Crystal, Space group, Method, Average volume per atom [A^3/atom], measured
V₂MnTeO₇, P1̄, r²SCAN+U, 13.1, "volume = 13.02 Å³/atom (295 K, diffraction)"
brannerite-type MgV2O6, C2/m, r2SCAN, 11.2, volume = 11.28 Å³/atom (diffraction)
Ca₂Zn(PO₄)₂·2H₂O, P1̄, r²SCAN+rVV10, 9.6, -
SrLi₂Br₄, C2/m, r²SCAN+rVV10, 29.8, -